Pb<sub>4</sub>SrSe<sub>4</sub>S in Immm, -3% biaxial strain parallel to (100), zero out-of-plane strain / PBEsol / mean electron effective mass: 0.21 electron masses
NbW<sub>5</sub>Ta in Fmm2 / MACE-MPA-0 (machine-learned potential) / lowest optical phonon at the zone centre (negative if imaginary): 47.04 cm⁻¹
rutile SnO2 in P42/mnm / B3PW91 / calculated band gap: 2.7 eV [lab value: band gap 3.8 eV (rutile, powder, UV-vis-NIR diffuse reflectance)]
Pd3Nb2S8 in P-3m1 / r2SCAN+rVV10 / formation energy: -0.8 eV per atom
MnCs<sub>2</sub>Br<sub>4</sub> in I4/mmm, keeping the Cs<sub>2</sub>MnCl<sub>4</sub> lattice / HSE06 / net magnetic moment: 0.7 μB per atom
Ba2ZnB2O6 in R-3m / r2SCAN / mean electron effective mass: 0.46 electron masses
PdCo<sub>2</sub>Fe<sub>9</sub> in P4/mmm / SevenNet-0 (machine-learned potential) / elastic constant C44: 69.34 GPa / Poisson's ratio (Hill average): 0.432 / longitudinal speed of sound in a polycrystal: 5.861 km/s / transverse speed of sound in a polycrystal: 2.032 km/s / elastic Debye temperature: 299.9 K
Ni<sub>5</sub>Mn<sub>4</sub> in I4/mmm / PET-OMat-S (machine-learned potential) (remark: not the ground state) / bulk modulus: 122 GPa
CrTi<sub>3</sub>Zr<sub>2</sub> in R-3m / OFR2 / density of states within about 0.2 eV of the Fermi level: 1.386 states/eV per atom / spin polarisation near the Fermi level: -17.47 % / largest spin moment on one atom: 2.272 μB
CaCu3PdZn2 in Fmm2, +0.8% biaxial strain in the (001) plane / vdW-DF (remark: doubtful) / density of states within about 0.2 eV of the Fermi level: 0.356 states/eV per atom
ScBr<sub>2</sub>I in C2/m / HSE06+D3 / shortest distance from I to its first shell of neighbours: 2.878 Å / longest distance from I to its first shell of neighbours: 2.878 Å
orthorhombic RbHg<sub>2</sub>ScTe<sub>4</sub> in I222, +1.5% shear, axes [010] and [100] / HSE06 / mean electron effective mass: 0.52 electron masses